Simulation summary

Ti₄MoSi₃ in #65 was studied in PBEsol+DMFT, where its long-time d-shell moment in the paramagnet (maximum over sites) equals 0.180 μB, its max. d-shell μ_inst equals 1.684 μB and its mass enhancement m*/m equals 1.176. Within rSCAN, Y₂S₂Te in #71 (remark: doubtful: it includes the strain energy of another functional's geometry) is found to have a heat of formation of -2.19 eV atom⁻¹. Within r2SCAN+D3(BJ), VAsO₅ in #129 is found to have a V/N of 12.3 A^3/atom. As measured, VAsO5 (P21/c) has a volume of 11.92 Å³/atom (298 K, diffraction). Hf2Ti2Al3 in P6/mmm (+3% uniaxial strain along [1-100]) was studied in PBEsol, where its V/N equals 17.5 A^3/atom.